First-principles data

compound	space group	case	experiment	theory	remark	result
HfTaS3Se	Pm	sheet, 2 layers	-	r²SCAN+D3(BJ)	-	N(E) within ~0.2 eV of EF 0.374 states/eV per atom
Ni31Si12	P321	neutral Ni vacancy (site 8 of 8), 43-atom cell, Si-rich	-	HSE06	doubtful: it includes the strain energy of another functional's geometry	ΔEf 0.4 eV
Mo1 N2 W2 Zr1	P4mm, no. 99	-	-	v2-sregTM	-	N(E) within ~0.4 eV of EF 0.600 states/eV per atom
As2 Ca1 Co4	-	slab model of the (100) surface, around 14 Å in thickness, indices relative to the ordered structure's axes, outermost As exchanged for P	-	HSE06	doubtful: the cells may be in different spin or electronic states, so their differences needn't come from the stated change	N(E) within ~0.2 eV of EF 0.160 states/eV per atom; DOS spin polarization near EF 35.67 %; maximum atom-resolved spin moment 1.904 μB
ordered MoS1.5Se0.5	Pmc2_1, no. 26	atomically thin sheet, 4 monolayers	-	r²SCAN+D3(BJ)	doubtful	IP 5.9 eV
Pt2 S3 Se5 Zr2	Pm, no. 6	-	-	MS0	doubtful: it includes the strain energy of another functional's geometry	formation energy per atom -0.9 eV per atom
Al4 Mg1 Y1(100) surface	Immm, no. 71	thickness t = 11.2 Å	-	MS-B86bl	-	N(E) within ~0.2 eV of EF 0.475 states/eV per atom
tantalum phosphide	I4_1md, no. 109	-	a = 3.317, c = 11.33 Å	r²SCAN	-	lattice parameter a 3.319 Å; lattice parameter c 11.44 Å
C4 Hf8 N3	C2/m, no. 12	neutral N antisite on the C site (site 2 of 3), simulation box of 30 atoms	-	r²SCAN+D3(BJ)	-	N(E) within ~0.4 eV of EF 0.213 states/eV per atom
Ca1 La1 Mg6	P-6m2, no. 187	-	-	r²SCAN-L	-	N(E) within ~0.4 eV of EF 0.742 states/eV per atom
CdHg4Se2Te3	I-4m2	(100) surface, 9.0 Å film	-	PBEsol	-	specific surface energy 0.2 J/m²
Mo2 Nb1 W1	Immm, no. 71	-	-	r²SCAN	-	average volume per atom 16 A^3/atom